| Compound | Space group | Case | experiment | Functional | Remark | Result |
|---|---|---|---|---|---|---|
| SrHfSbBi(11-20) | R3m, rhombohedral | film thickness 8.5 Å | - | optB88-vdW | - | ionization energy 3.88 eV |
| Ga2TeSe | P-6m2, hexagonal | - | - | PBE+D3(BJ) | - | elastic constant C44 9.35 GPa |
| Fe-Ni compound Fe5Ni2 | C2/m, monoclinic | (100) slab, film thickness 8.2 Å | - | EAM (force field) | - | surface energy 1.70 J/m2 |
| wurtzite GaAs | P63mc | (11-20) surface, 4.1 Å film | GaAs (zinc-blende, F-43m): surface energy = 0.86 J/m² ((110) face) | MACE-MPA-0 (machine-learned potential) | - | surface energy 0.51 J/m2 |
| orthorhombic iron tetraboride | - | - | volume = 7.28 Å³/atom (diffraction) | MACE-MPA-0 (machine-learned potential) | - | volume 7.0 Å³/atom |
| Ir2SbAsS2(001) | P21, monoclinic | film thickness 17.7 Å | - | PBE0@PBE | - | calculated band gap 1.70 eV |
| HZO(010) | Pc, monoclinic | film thickness 15.2 Å | - | MACE-MPA-0 (machine-learned potential) | - | surface energy 1.50 J/m2 |
| GeSiO4 | C2221 | (110) surface, 10.0 Å film | - | DFT (PBEsol) | - | electron affinity 4.48 eV |
| hafnium titanium nitride (HfTiN) | Cmmm, orthorhombic | zirconium substituting for hafnium (Zr(Hf)), substitution level 1/8 | - | WC | - | density of states within about 0.4 eV of the Fermi level 0.481 states/eV per atom |
| potassium platinum carbide (K2PtC2) | P-3m1, trigonal | (11-20) slab, film thickness 10.4 Å | - | r²SCAN+rVV10 | - | calculated smallest direct gap 0.739 eV |
| YBiSSe2 | R3m, rhombohedral | isolated sheet, 2L | - | HSE06@PBE | doubtful | electron affinity 4.01 eV |
| SnGe2STe2 | Cm, monoclinic | - | - | DFT (PBE) | - | volume 27.7 Å³/atom |
| PdPtS2 | - | (100) film, about 9 Å thick ({101} on the underlying tetragonal axes) | - | DFT (PBE) | - | ionization energy 5.39 eV |
| yttrium oxide(0001) | R-3c, rhombohedral | film thickness 10.1 Å | Y2O3 (Ia-3): electron affinity = 1.84 eV | DFT (PBEsol) | - | electron affinity 1.15 eV |
| stishovite (silica) | P42/mnm, tetragonal | - | volume = 7.77 Å³/atom (300 K, diffraction) | MACE-MPA-0+D3(BJ) (machine-learned potential) | - | volume 8.0 Å³/atom |
| MgZnBr4 | P2/m | sheet, 1 layer | - | PBE+D4 | - | ionization energy 7.09 eV |